First-principles data

[PBE+SOC] YbTe [Fm-3m]: cell volume per atom = 31 Å3/atom; vs measured: volume 32.31 Å³/atom (diffraction)